compound	space group	system	measured	theory	remark	highest phonon wavenumber at q = 0 (without LO–TO splitting) [cm^-1]
rhombohedral Cd₃ZnSTe₃	No. 160	(112̄0) plane strained biaxially by -3%	-	DFT-r2SCAN	without LO-TO splitting	281
tetragonal Cs₂SeCl₄Br₂	No. 139	-	-	DFT-r2SCAN	without LO-TO splitting	260
Pb4CdS3Se2	I4mm	+2.25% biaxial strain in the (110) plane	-	HISS	without LO-TO splitting	241
tetragonal TaNbRu₄Rh₂	No. 123	-	-	DFT-PBEsol	without LO-TO splitting	215
Bi2GeO5	Cmc21	-	-	DFT-PBEsol	without LO-TO splitting	799
graphite (carbon)	No. 194	[112̄0], [0001] shear strain component = +1.2%	unstrained C (hexagonal graphite, P63/mmc): highest zone-centre phonon = 1588 cm⁻¹ (infrared spectroscopy)	r²SCAN+rVV10	doubtful: the differences between the cells may be largely numerical noise or rounding; without LO-TO splitting	1611
rhombohedral WC₂	No. 166	using the WB₂ cell parameters	-	DFT-r2SCAN	without LO-TO splitting	782
monoclinic Ga₂S₂Te	No. 9	+3% axial strain in the [100] direction	-	DFT-HSE06	without LO-TO splitting	390
trigonal Ca₄Zn₄S₅Se₃	No. 156	-	-	PET-MAD-S 1.6 (machine-learned potential)	without LO-TO splitting	362
orthorhombic Cd₃ZnTe₄	No. 25	-	-	PET-MAD-S 1.6 (machine-learned potential)	without LO-TO splitting	172
orthorhombic MgAuZn	No. 74	-	-	PET-OMat-S (machine-learned potential)	without LO-TO splitting	261
tetragonal Al₂AsBi	No. 122	-	-	PET-MAD-S 1.6 (machine-learned potential)	without LO-TO splitting	354
trigonal HfZrTiSe₆	No. 149	at p = 2 GPa	-	rVV10	without LO-TO splitting	250
tetragonal IrPd₃In₄	No. 123	-	-	MACE-MPA-0 (machine-learned potential)	doubtful: it relaxed to a cell whose proportions differ from the given one's by over 8%; without LO-TO splitting	163
trigonal ZrPt₂Se₆	No. 164	-	-	rev-vdW-DF2	without LO-TO splitting	255
orthorhombic Hf₂TaNbGe₂	No. 71	-	-	DFT-PBEsol	without LO-TO splitting	281
wurtz-stannite Cu₂CdSiSe₄	-	under uniaxial strain of +3% in the [010] direction, other dimensions fixed	-	DFT-PBEsol	without LO-TO splitting	391
L12 Ni3Fe	Pm-3m	-3% uniaxial strain along [110]	-	DFT-HSE06	without LO-TO splitting	322
phi-AgIn₂	-	-	-	DFT-r2SCAN	without LO-TO splitting	163
orthorhombic TiV₂Ga₃	No. 65	under uniaxial strain of +2.4% in the [010] direction, other dimensions fixed	-	DFT-HSE06	without LO-TO splitting	317
rhombohedral LaGaCO	No. 166	-	-	DFT-HSE06	without LO-TO splitting	659
tetragonal RbNaCaH₄	No. 107	-	-	PET-MAD-S 1.6 (machine-learned potential)	without LO-TO splitting	1304
orthorhombic BaCu₄As₂	No. 65	at p = 10 GPa	-	PET-OMAD-S (machine-learned potential)	without LO-TO splitting	293
orthorhombic Y₂Cu₂Zn	No. 71	-	-	PET-MAD-S 1.6 (machine-learned potential)	without LO-TO splitting	195